Simulation summary

DFT (PBE) run on Cr₂CoO₄ in F4̄3m, (111) plane strained biaxially by -1.5% finished: cell volume per atom = 10 Å³/atom; vs measured: unstrained Cr2CoO4 (Fd-3m): volume 10.34 Å³/atom (diffraction)
DFT (PBEsol) run on NiCuSeTe in R3m, at p = 12 GPa finished: cell volume per atom = 16 Å³/atom
PBE+D3(BJ) run on Cu2CdSiO4 in P-3m1 finished: formation enthalpy = -0.9 eV/atom
DFT (PBEsol) run on wurtzite InP in P63mc, -1.6% uniaxial strain along [1-100] finished: lattice constant a = 4.107 Å, cell parameter along the c axis = 6.827 Å, ρ = 4.803 g/cc, mean nearest-neighbour distance = 2.531 Å, smallest first-neighbour distance of phosphorus = 2.531 Å, longest P bond length in the first coordination shell = 2.549 Å; vs measured: InP (P63mc): a = 4.142, c = 6.801 Å (nanostructure, X-ray diffraction); unstrained InP (F-43m): density 4.78 g/cm³ (single crystal, 298 K)
DFT (PBE) run on WC-type MoP, shear strain of +3.38% between the [11̄00] and [112̄0] directions finished: mean nearest-neighbour distance = 2.453 Å, smallest first-neighbour distance of phosphorus = 2.453 Å, longest P bond length in the first coordination shell = 2.471 Å
PET-OMAD-S (machine-learned potential) run on Ti₃W in R3̄m finished: cell volume per atom = 16 Å³/atom
DFT (PBEsol) run on Sn₂Ge₃ in Cm finished: electronic DOS in a window of about ±0.2 eV centered on the Fermi energy = 0.052 states/eV per atom
DFT (PBE) run on spinel Rh₂MnO₄, shear strain of +2.25% between the [001] and [110] directions (remark: doubtful) finished: harmonic mean of the directional hole effective masses = 2.046 mₑ
DFT (PBEsol) run on NbZrCN in P4/mmm, [001] axis strained uniaxially by -1% finished: ⟨ε⊥⟩ = 0.146 %
PET-OMat-S (machine-learned potential) run on Sn₃Cu₁₂Sb in Pmm2 (remark: without LO-TO splitting) finished: highest-frequency Γ mode without LO–TO splitting = 211 1/cm
DFT (PBE) run on Sn₂HfS₄Se₂, 2D sheet (remark: doubtful) finished: conduction band minimum below the vacuum level = 5.7 eV
rSCAN run on Ti₂BiNaO₆ in P4mm (remark: doubtful: it includes the strain energy of another functional's geometry) finished: total energy with respect to the P4/mmm structure = -53.01 meV atom⁻¹
DFT (PBE) run on Rb2PtC2 in P-3m1 (remark: doubtful) finished: static εr = 14
DFT (PBE) run on Al₂CS in R3m, (0001)-plane biaxial strain: -3%, cell clamped out of plane finished: mean nearest-neighbour distance = 2.015 Å, smallest first-neighbour distance of carbon = 1.899 Å, longest C bond length in the first coordination shell = 1.972 Å
PBE+D3(BJ) run on rhombohedral WS₂ (remark: without LO-TO splitting) finished: highest-frequency Γ mode without LO–TO splitting = 431 1/cm; vs measured: WS2 (P63/mmc): highest zone-centre phonon 438.3 cm⁻¹ (powder, 300 K, infrared reflectance)
DFT (PBEsol) run on NiCoRuCu in F4̄3m finished: cell volume per atom = 12 Å³/atom